Calculated properties

Calculations on Ag₂KPCl₆ (space group R3) (ε_biax = +3% in the (0001) plane) with vdW-DF2 (remark: doubtful) yield a mh* (harmonic average over directions) of 2.000 mₑ.

Calculations on ruthenium oxide (space group P4₂/mnm) (ε_biax = +0.5% in the (110) plane) with DFT (PBEsol) yield an electronic density of states near the Fermi level (within about 0.2 eV) of 0.592 states/eV per atom, an E_strain of 1.015 meV atom⁻¹ and an average in-plane stress (tensile positive) of 3.439 GPa.

Calculations on Ag₂AuSe₂ (space group C2/m) with HSE06 hybrid DFT yield an electronic density of states near the Fermi level (within about 0.2 eV) of 0.129 states/eV per atom.

Calculations on Ni₂Nb₃ (space group P6₃/mmc) with HSE06 hybrid DFT yield a lowest optical-branch frequency at the BZ center (negative for an imaginary mode) of 75.21 cm^-1.

Calculations on Zn₂PbO₃ (space group Immm) with HSE06 hybrid DFT yield a conduction-band effective mass of 0.81 mₑ.

Calculations on Co₄RuZr (space group F4̄3m) (ε_biax = +1% in the (001) plane) with BEEF-vdW yield a calculated band gap of 0.00 eV.

With r2SCAN meta-GGA, we obtain for WC-type zirconium monotelluride (uniaxial ε_[11̄00] = +3%, ε⊥ = 0) (remark: doubtful: the average over energy may be far from the value at the Fermi level itself, and can even change the other way) an electronic density of states near the Fermi level (within about 0.2 eV) of 0.149 states/eV per atom.

With DFT (PBEsol), we obtain for strontium superoxide (space group C2/c) an a of 4.878 Å, a lattice parameter b of 7.928 Å, a c lattice constant of 6.306 Å, a mass density of 4.138 g/cm³, a ⟨dNN⟩ of 1.578 Å and a lattice angle β of the conventional cell of 93.55 deg.

With LAK, we obtain for cadmium orthogermanate (space group I4/mmm) a conduction-band effective mass of 0.20 mₑ. In the lab, Cd2GeO4 (amorphous) shows an electron mass of 0.33 m_e.

Calculations on ruthenium monoboride (space group P6̄m2) with r2SCAN meta-GGA yield an electronic density of states near the Fermi level (within about 0.2 eV) of 0.260 states/eV per atom and an average band velocity magnitude at EF of 7.009 10⁵ m/s.

With HSE06 hybrid DFT, we obtain for MnCdS₂ (space group Cm) ((100) plane strained biaxially by +1%, remaining dimensions unchanged) a highest spin magnetic moment among all atomic sites of 4.425 μ_B.

Calculations on RhLiCs₂F₆ (space group P3̄m1) (-2% strain applied along the [112̄0] axis) with HSE06 hybrid DFT yield a calculated Eg (direct) of 4.801 eV.

Calculations on Ti3As (space group Pm-3n) with r2SCAN meta-GGA yield a formation energy of -0.55 eV/atom.

With OFR2, we obtain for Tl₅Br₄I (space group C2/m) (remark: doubtful) a conduction-band effective mass of 0.33 mₑ.

With r2SCAN meta-GGA, we obtain for Y4Au2InGa (space group R-3m) a formation energy of -0.78 eV/atom.

Calculations on Cu₂SrO₂ (space group I4₁/amd) (ε_biax = -2% in the (100) plane) with MACE-MPA-0 (machine-learned potential) yield a cell volume per atom of 14.8 Å3/atom.

With PET-OMAD-S (machine-learned potential), we obtain for HgZn₃Ca₃ (space group Imm2) (remark: without LO-TO splitting) a highest phonon wavenumber at q = 0 (without LO–TO splitting) of 183 cm^-1.

With MGGAC, we obtain for Co₅Ca (space group P6/mmm) (applied [112̄0]–[11̄00] shear of +3.6%) (remark: doubtful: the cells may be in different spin or electronic states, so their differences needn't come from the stated change) a net magnetization of 1.42 Bohr magnetons per atom.

With mBEEF, we obtain for PdCrSe4 (space group P2/m) (spins alternating (010) planes) an electronic density of states near the Fermi level (within about 0.4 eV) of 0.400 states/eV per atom and a highest spin magnetic moment among all atomic sites of 2.951 μ_B.

Calculations on GeH4 (space group C2/c) (at 2 GPa) with r²SCAN+rVV10 yield a cell volume per atom of 10.3 Å3/atom.

Calculations on CeNbO4 (space group C2/c) with HSE06 hybrid DFT yield a highest spin magnetic moment among all atomic sites of 0.924 μ_B.

With HSE06 hybrid DFT, we obtain for PdIn2 (space group I4/mcm) a K0 of 83 GPa.

With rMS-RPBEl, we obtain for Au₄V (space group C2/m) an electronic density of states near the Fermi level (within about 0.4 eV) of 0.509 states/eV per atom and a highest spin magnetic moment among all atomic sites of 2.072 μ_B. In the lab, Au4V (I4/m) shows an ordered moment of 1 μB (for V, pulsed-field magnetization).

With HSE06 hybrid DFT, we obtain for ZnMnIn₂F₆ (space group Fm3̄m) (uniaxial ε_[110] = -3%, ε⊥ = 0) a highest spin magnetic moment among all atomic sites of 4.419 μ_B.

With HSE06 hybrid DFT, we obtain for Tl2ZnF4 (space group I4/mmm) a conduction-band effective mass of 0.46 mₑ.

Calculations on IrNaCs₂Cl₆ (space group Fm3̄m) with r2SCAN meta-GGA yield a conduction-band effective mass of 0.72 mₑ.

Calculations on LiY2Cu2 (space group P4/mbm) (at 8 GPa) with mBEEF (remark: doubtful) yield an electronic density of states near the Fermi level (within about 0.2 eV) of 0.730 states/eV per atom.

With r²SCAN+rVV10, we obtain for Fe7Cu (space group Fm-3m) a net magnetization of 2.42 Bohr magnetons per atom.

Calculations on Ca₃SeTe₂ (space group P3̄m1) with DFT (PBEsol) yield a conduction-band effective mass of 0.35 mₑ.

Calculations on Ti₃S₃Se₂Te (space group P3m1) with r²SCAN+D3(BJ) yield a formation energy of -1.36 eV/atom.

With DFT (PBEsol), we obtain for GaAgLa₂ (space group Fm3̄m) (using the La₂AgSi cell parameters) an elastic stiffness constant C44 of 29.51 GPa, a Hill-averaged Poisson ratio of 0.393, a longitudinal sound velocity vl (polycrystalline) of 3.357 km/s, a transverse acoustic velocity vT in polycrystalline form of 1.408 km/s and a Debye temperature derived from elastic moduli of 161.2 K.

With r2SCAN meta-GGA, we obtain for CoMo₈ (space group I4/mmm) a cell volume per atom of 15.2 Å3/atom.